crystal & symmetry & method & remark & magnetization M [μB/atom] & expt. \\
\hline
IrCaO$_{3}$ & C2/m & r2SCAN meta-GGA & the magnetic order is undecided & 0.0 & IrCaO3 (Cmcm): saturation moment per atom 0.008 μB (polycrystal, 5 K, SQUID magnetometry) \\
NiCuAsO$_{4}$ & P$\bar{1}$ & r2SCAN+U & - & 0.0 & - \\
Sc6V24C25 & C2/m & r2SCAN meta-GGA & - & 0.0 & - \\
NiBi$_{2}$GeO$_{6}$ & R3 & r2SCAN meta-GGA & - & 0.0 & - \\
Mn$_{6}$TiGe$_{6}$ & P6/mmm & r2SCAN meta-GGA & - & 1.0 & - \\
CsRh4Ge2As & P4/nmm & r2SCAN meta-GGA & - & 0.0 & - \\
ScCsO$_{2}$ & C2/c & r2SCAN+rVV10 & - & 0.0 & - \\
Mo$_{3}$Sr$_{8}$BaO$_{18}$ & P1 & r2SCAN meta-GGA & - & 0.0 & - \\
W$_{4}$Ba$_{5}$O$_{15}$ & R$\bar{3}$m & r2SCAN+rVV10 & - & 0.0 & - \\
ZrGeO$_{3}$ & R$\bar{3}$ & r2SCAN meta-GGA & - & 0.0 & - \\
PrCs$_{2}$Te$_{2}$I & P$\bar{3}$m1 & r2SCAN meta-GGA & 4f moments left out & 0.0 & - \\
TlSr2ScV2O10 & P-1 & r2SCAN meta-GGA & - & 0.0 & - \\